Ba9Nb2(N3)N9 (P-1): calculated and measured properties

### Volume
| source | value | notes |
|---|---|---|
| DFT (r2SCAN) | 21.04 Å³/atom | calculated |
| measured | 20.46 Å³/atom | diffraction |